DFT results

Li2Ni3TiO6 (Fmmm) was studied in r2SCAN+U, where its formation energy equals -2.0 eV/atom. Within r2SCAN+rVV10, KNa2Au3Se3 (P21/m) is found to have a volume of 25 Å³/atom. Within r2SCAN+rVV10, Tl3NbS4 (I-43m) is found to have a magnetic moment of 0.0 μB/atom. LaCrSe3 (Cmcm) was studied in DFT (r2SCAN), where its magnetic moment equals 0.6 μB/atom. Within DFT (r2SCAN), Os8In2P (P4/mmm) is found to have a magnetic moment of 0.0 μB/atom. Within hybrid DFT (HSE06), K7As3 (Amm2) is found to have a volume of 36 Å³/atom. Within DFT (r2SCAN), BeB3O5F (Pc) is found to have a volume of 8 Å³/atom. Fe3SbAs2O12 (P21/c) was studied in r2SCAN+U, where its largest atomic moment equals 4.00 μB, its magnetisation equals 0.00 T and its lead of parallel spins over the best other order equals -72 meV per magnetic atom. BiTeCl (P63mc) was studied in DD-r2SCANH with spin-orbit coupling, where its calculated band gap equals 1.0 eV. In experiments on BiTeCl (P63mc), the band gap is 0.7 eV (polar hexagonal layered, optical spectroscopy). AgAlSi2S6 (I-42d) was studied in DFT (PBE), where its density equals 2.80 g/cm³, its energy above competing phases equals 31 meV/atom and its cohesive energy equals 4.03 eV/atom. Li2CuSiO4 (I-42m) was studied in DFT (r2SCAN), where its shear modulus equals 57 GPa and its Young's modulus equals 145 GPa. Within r2SCAN+U, Co2CrSbO6 (R3) is found to have a formation energy of -1.7 eV/atom. BaGa2SnSe6 (C2/c) was studied in hybrid DFT (HSE06), where its calculated least direct gap equals 0.40 eV. Experimentally, BaGa2SnSe6 (trigonal, R3) has a band gap of 1.95 eV. Within DFT (r2SCAN), Sm2ZnSb4 (P-4m2) is found to have a density of 7.46 g/cm³ and a states at Fermi level of 0.321 per eV per atom. Cs2O2 (Cmce) was studied in hybrid DFT (HSE06), where its calculated least direct gap equals 3.26 eV. Within r2SCAN+rVV10, KEuPO4 (P21/m) is found to have a volume of 16 Å³/atom. Experiment gives KEuPO4 (Pnma) a volume of 14.10 Å³/atom (diffraction).